Calculated properties

formula	space group	case	functional	remark	result	measured
ZrSc2Pt3Zn3	Amm2	-	PBEsol	-	volume 16.9 Å³/atom	-
Zr3AlC	Pm-3m	-	PET-OMat-S (machine-learned potential)	-	shear modulus (Hill average) 75.49 GPa; Young's modulus (Hill average) 190.1 GPa; elastic constant C11 244.2 GPa; elastic constant C12 75.20 GPa; elastic constant C44 70.01 GPa; Poisson's ratio (Hill average) 0.259	-
inverse Heusler Fe2CoGe	-	-	PBEsol	-	net moment 1.25 μB/atom	saturation moment per atom = 1.35 μB (polycrystal, 5 K, SQUID magnetometry at 5 T)
C12H12N2Te2	P-1	at 3 GPa	LDA	-	calculated band gap 1.04 eV	-
Al2InGaSe2S2	Cm	Cm-type order, 67% pairs of dissimilar atoms	r2SCAN+D4	-	calculated band gap 1.90 eV	-
Hg3SnSe2Te2	P4/mmm	-	AM05	-	calculated band gap 0.00 eV	-
SrMnPtAs2	F222	-	r²SCAN	-	density of states within about 0.4 eV of the Fermi level 0.440 states/eV per atom; largest spin moment on one atom 3.642 μB	-
PbHgSe2	P4/mmm	-	PET-OMat-S (machine-learned potential)	-	shear modulus (Hill average) 19.88 GPa; Young's modulus (Hill average) 52.28 GPa; elastic constant C11 73.71 GPa; elastic constant C12 44.05 GPa; elastic constant C13 24.61 GPa; elastic constant C33 90.22 GPa	-
BeZn5S4Te2	R3	-	PBEsol	-	hole mass (harmonic mean over directions) 0.376 m_e; median energy of the optical transitions 5.322 eV	-
Si5Ge6C	Pm	under 6 GPa	r2SCAN+SOC	-	calculated band gap 0.00 eV	-
MoRu5	Cmmm	under 1.5 GPa	r²SCAN	-	lattice constant a 3.806 Å; lattice constant b 11.49 Å; lattice constant c 3.804 Å; density 12.00 g/cm³; mean distance to the nearest neighbour 2.672 Å; shortest distance from Ru to its first shell of neighbours 2.660 Å	-
Ge2S3H2	R-3	-0.75% biaxial strain in the (0001) plane	HSE06+D3	-	strain normal to the (0001) plane 0.743 %	-
C12H12Br2Cl2CuN2	P-1	(001) in-plane biaxial strain of +3%	rVV10	-	largest spin moment on one atom 0.475 μB	-
La2SbSe	Fd-3m	(001) in-plane biaxial strain of -1.2%	PET-MAD-S 1.6 (machine-learned potential)	-	energy relative to the unstrained cell 4.701 meV/atom; mean in-plane stress, positive in tension -2.036 GPa	-
B-Ta2O5	-	(100) in-plane biaxial strain of -1%	PBEsol	-	volume 11.8 Å³/atom	unstrained Ta2O5 (Pmmm): volume = 12.73 Å³/atom (diffraction)
V5Ta	P-62m	-	LDA	doubtful: it includes the strain energy of another functional's geometry	energy of formation 0.33 eV/atom	-
MoGa	Pm-3m	-	WC	doubtful: it includes the strain energy of another functional's geometry	energy relative to the I41/amd structure 23.66 meV/atom	-
Rb2Li2SeTe	P4mm	-	HSE06	-	density 3.669 g/cm³; mean distance to the nearest neighbour 3.008 Å; lattice constant a 4.774 Å; lattice constant c 7.772 Å; mean distance from the Rb site to its first shell of neighbours 3.711 Å	-
Pb3Si4C3	R3m	-	PBEsol	-	volume 19.2 Å³/atom	-
Co2LiSi	Fm-3m	-	HSEsol	-	density of states within about 0.2 eV of the Fermi level 0.235 states/eV per atom; mean Fermi velocity 8.591 10⁵ m/s; shear modulus (Hill average) 155.2 GPa; Young's modulus (Hill average) 374.1 GPa; elastic constant C11 404.9 GPa; elastic constant C12 115.0 GPa	-
TaZrAl4	F-43m	on the lattice of HfZrAl4	PBEsol	-	calculated band gap 0.00 eV	-
CoPt3	Pm-3m	spins parallel	r²SCAN	-	density of states within about 0.4 eV of the Fermi level 0.795 states/eV per atom; spin polarisation near the Fermi level -16.67 %; largest spin moment on one atom 2.274 μB	CoPt3 (Pm-3m): ordered moment = 1.64 μB (for Co, polarized neutron diffraction)
As4SO7	P-1	-	r2SCAN+D3(BJ)	-	hole mass (harmonic mean over directions) 1.567 m_e	-
Sr2Li2TiSe5	C2/m	-	r²SCAN	-	density 4.397 g/cm³; mean distance to the nearest neighbour 2.639 Å; lattice constant a 13.65 Å; lattice constant b 4.015 Å; lattice constant c 10.13 Å; β of the conventional cell 120.7 °	-